We ran PBEsol on Ag5CuSn6 (R-3, no. 148) and found that its formation energy is -0.01 eV per atom.

When a (010) slab of GeSe2 (germanium(IV) selenide) (Fdd2, no. 43) (15.5 Å thick layer) is calculated with LDA, the calculated smallest direct gap is 1.298 eV. Experiment gives bulk GeSe2 (P21/c) a band gap of 2.5 eV (crystalline).

We ran r2SCAN on the ThCr2Si2-type LaCo2P2(101) surface (7.1 Å thick layer) and found that its magnetic moment is 0.00 μB per atom.

When a (010) slab of cerussite (lead(II) carbonate) (Pnma, no. 62) (10.5 Å thick layer) is calculated with SCAN (remark: doubtful: it includes the strain energy of another functional's geometry), the surface energy is 0.41 J/m².

We ran PBE on the (001) surface of rock-salt NaF (Fm-3m) (9.4 Å film) and found that its electron affinity is 1.17 eV.

When Ta_W in WMoSe3Te (P3m1, no. 156) (site fraction 1/4) is calculated with PBE+D3(BJ), the substitution energy is -0.54 eV.

We ran PBE on the (10-10) surface of NiAs-type RhBi (P63/mmc) (3.6 Å film) and found that its surface energy is 0.91 J/m².

When a sheet of Al3BN4 is calculated with HSE06, the ionization energy is 6.15 eV.

When InSbTe3 (R3m) is calculated with optB88-vdW (remark: doubtful), the density of states within about 0.2 eV of the Fermi level is 0.180 states/eV per atom.

When δ-titanium(III) nitride is calculated with PBEsol, the lattice constant a is 4.205 Å, the density is 5.529 g/cm³, the mean distance to the nearest neighbour is 2.102 Å and the shortest distance between two atoms is 2.102 Å. Experiment gives it a = 4.23 Å and a density of 5.4 g/cm³ (cubic, 293 K).

When Sn2S3Se (P21/m, no. 11) is calculated with r²SCAN+D3(BJ), the volume is 23.9 Å³ per atom.

We ran r²SCAN+D3(BJ) on GaP3O9 (Cc) and found that its hole mass (harmonic mean over directions) is 3.720 m_e.

We ran B3LYP on Ga2AlN3 (Cm, no. 8) and found that its calculated widest gap near the Fermi level is 4.354 eV and its calculated gap between filled and empty levels is 4.354 eV. In the lab, Ga2AlN3 (alloy, P63mc) shows a band gap of 4.09 eV (film, photoluminescence peak).

When the SnGeSb2(11-20) surface (R3m, no. 160) (9.7 Å thick layer) is calculated with LDA, the work function is 4.58 eV.

We ran SevenNet-0 (machine-learned potential) on N substituting for O (next to 3 Mg and 3 Zn) in Mg3ZnO4 (R-3m) (1 in 16) and found that its substitution energy is 4.27 eV.

We ran r2SCAN on V_As^0 (site 1 of 4) in Ga5PAs4 (Cm, no. 8) (supercell of 30 atoms) (remark: doubtful) and found that its net spin moment of the cell is 0.333 μB and its largest spin moment on one atom is 0.034 μB.

We ran r2SCAN on a thin film exposing the (010) face of CrMnAs2 (slab thickness of about 12 Å, indexed in the ordered cell, Cr atoms nearest the surface replaced with V) and found that its density of states within about 0.2 eV of the Fermi level is 0.721 states/eV per atom, its spin polarisation near the Fermi level is 12.97 % and its largest spin moment on one atom is 2.695 μB.

We ran MACE-MPA-0 (machine-learned potential) on a neutral Y vacancy in YAl2 (Fd-3m) (48-atom cell, Y-rich) and found that its formation energy is 2.43 eV.

When a (110) slab of NbP (niobium monophosphide) (I41md, no. 109) (8.2 Å thick layer) is calculated with PBEsol, the surface energy is 2.49 J/m².

When SnGeS2Se2 (C2/m, no. 12) is calculated with LDA, the bulk modulus is 39 GPa.

When Sb4Se3Te3 (P-1, no. 2) is calculated with PBE+D3(BJ), the calculated gap between filled and empty levels is 0.089 eV.

When the Mg2AsCl(11-20) surface (R3m, no. 160) (10.9 Å thick layer) is calculated with PBE, the electron affinity is 3.71 eV.

We ran HSE06@PBE on RuGeS (Pmn21, no. 31) and found that its calculated widest gap near the Fermi level is 1.292 eV and its calculated gap between filled and empty levels is 1.292 eV.

We ran LDA on a thin film exposing the (11-20) face of Hg2Zn3S5 (slab thickness of about 8 Å, indexed in the ordered cell, S atoms nearest the surface replaced with Se) and found that its electron affinity is 4.37 eV.